Computed values

Formula	Symmetry	System	Method	Remark	Result	lab value
orthorhombic Zn2MgSe2Te	Imm2	-	SCAN0	-	calculated direct gap Eg,dir 3.128 eV	-
zincblende ZnO	-	-	r²SCAN	doubtful: two programs disagree under PBEsol	directionally averaged lattice thermal conductivity at room temperature without isotope scattering 60.84 W/(m·K)	-
trigonal Ta2TiSiC4	P3m1	-	PBEsol	-	formation energy -0.04 eV atom⁻¹	-
V3IrGeSi3	R3	-	r²SCAN	-	atomic volume 13.4 A^3/atom	-
YCoH6	R-3m	-	r²SCAN	without LO-TO splitting	highest-frequency Γ mode without LO–TO splitting 2051 1/cm	-
orthorhombic PtRhIrTi	Pmmm	+3% axial strain in the [100] direction	PET-OMAD-S (machine-learned potential)	without LO-TO splitting	highest-frequency Γ mode without LO–TO splitting 212 1/cm	-
HfSi2GeO8	Cmm2	at 4.5 GPa	r²SCAN	without LO-TO splitting	highest-frequency Γ mode without LO–TO splitting 930 1/cm	-
AgY4Ga3	P4/mmm	-	r²SCAN	-	density of states within about 0.2 eV of the Fermi energy 0.514 states/eV per atom	-
monoclinic Ir6TiHfSc4	C2/m	(100)-plane biaxial strain: +1%, cell clamped out of plane	r²SCAN	-	density of states within about 0.4 eV of the Fermi energy 0.443 states/eV per atom; strain energy 4.353 meV atom⁻¹; mean in-plane stress σ∥ (positive = tensile) 4.253 GPa	-
tetragonal PtNb7	P4/mmm	-	MACE-MPA-0 (machine-learned potential)	-	minimum optical phonon frequency ω_min at the Γ point (imaginary modes negative) 71.17 1/cm	-
trigonal Al2CF2	P-3m1	-	r²SCAN	-	formation energy -1.91 eV atom⁻¹	-
CuAu-ordered InCuS2	-	biaxial ε∥ = -0.5%, (001) plane	HSE06	-	calculated band gap 1.21 eV	unstrained InCuS2 (I-42d): band gap = 1.5 eV (optical absorption and thermoreflectance)
tetragonal Al3Rh2Ta	P4/mmm	-	optPBE-vdW	-	density of states within about 0.2 eV of the Fermi energy 0.363 states/eV per atom	-
cubic PtErP	F-43m	-	SOGGA11	-	atomic volume 20.7 A^3/atom	-
monoclinic Sn3Ge3S4Te2	Cm	-	PET-OMAD-S (machine-learned potential)	-	formation energy -0.28 eV atom⁻¹	-
monoclinic AlPt2Lu2	C2/m	-	HISS	-	calculated band gap 0.00 eV	-
orthorhombic K2TeS2	Cmc2_1	-	HSE06	-	atomic volume 30.2 A^3/atom	-
InAlGa2S6	Cm	-	PBEsol	-	atomic volume 20.0 A^3/atom	-
tetragonal TiZrSi	I4/mmm	biaxial ε∥ = +1.2%, (001) plane	r²SCAN	-	atomic volume 17.9 A^3/atom	-
tetragonal AuMoTi2	P4/mmm	-	r²SCAN	-	in-plane ρλ product 9.818 10⁻¹⁶ Ω m²; product of resistivity and electron mean free path along the c direction 12.28 10⁻¹⁶ Ω m²	-
WC-type ZrS	-	biaxial ε∥ = +2%, (10-10) plane	r²SCAN	-	minimum optical phonon frequency ω_min at the Γ point (imaginary modes negative) 281.0 1/cm	-
orthorhombic CuPt3Ti4	Pmmm	-	PBEsol	-	minimum optical phonon frequency ω_min at the Γ point (imaginary modes negative) 55.96 1/cm	-
AlP	P42/mnm	-	PBEsol on HSE06 bands + SOC	-	isotropic average of the electron mobility at room temperature 412.6 cm²/Vs; μn (⊥ c, T = 300 K) 416.7 cm²/Vs; electron mobility along the c axis at room temperature 404.3 cm²/Vs; orientation-averaged mobility of holes at room temperature 127.2 cm²/Vs; hole drift mobility μp (⊥ c, T = 300 K) 158.2 cm²/Vs; hole drift mobility μp (∥ c, T = 300 K) 65.02 cm²/Vs	AlP (F-43m): electron mobility = 80 cm²/(V s) (295 K, Hall mobility); AlP (zincblende, F-43m): electron mobility = 80 cm²/(V s) (300 K, high purity), electron mobility = 80 cm²/(V s) (300 K, high-purity)
orthorhombic N	C222_1	1 GPa	rVV10	without LO-TO splitting	highest-frequency Γ mode without LO–TO splitting 2320 1/cm	N2 (Pa-3) at ambient pressure: highest zone-centre phonon = 2328 cm⁻¹ (Raman)
monoclinic InCu2Au2	C2/m	-	SevenNet-l3i5 (machine-learned potential)	-	atomic volume 16.5 A^3/atom	-
tetragonal ZnCu4Ge2	P4/mmm	-	r²SCAN	-	ρ_calc 7.950 g/cm^3; mean nearest-neighbour distance 2.478 angstrom; unit-cell edge length a 4.025 angstrom; unit-cell edge length c 5.993 angstrom; average distance from the Cu site to its 12 nearest neighbors 2.717 angstrom	-
orthorhombic CaKBr3	Cmcm	biaxial ε∥ = -2.25%, (001) plane	DD-r2SCANH	-	calculated direct gap Eg,dir 7.438 eV	-
alpha-Si3N4	P31c	+6.75% shear strain between [0001] and [11-20]	r²SCAN	-	static dielectric constant κ 7.8	unstrained Si3N4 (α, P31c): static permittivity = 7.68 (CVD, at 35 GHz, density 3.15 g/cm3)
trigonal Zn3Cd3S4Se2	P3m1	-	PET-MAD-S 1.6 (machine-learned potential)	-	polycrystalline shear modulus in the Voigt-Reuss-Hill approximation 21.29 GPa; E_Hill 57.28 GPa; stiffness matrix element C11 88.79 GPa; stiffness matrix element C12 47.67 GPa; stiffness matrix element C13 42.46 GPa; stiffness matrix element C33 113.3 GPa	-
tetragonal Al5AuLa	P4/mmm	-	r²SCAN	-	electrical resistivity at 300 K 22.6 μΩ-cm	-
rhombohedral Al4BP5	R3m	-	PET-MAD-S 1.6 (machine-learned potential)	-	atomic volume 18.8 A^3/atom	-
K2Na2SSe	P4mm	-	MS2	-	atomic volume 27.1 A^3/atom	-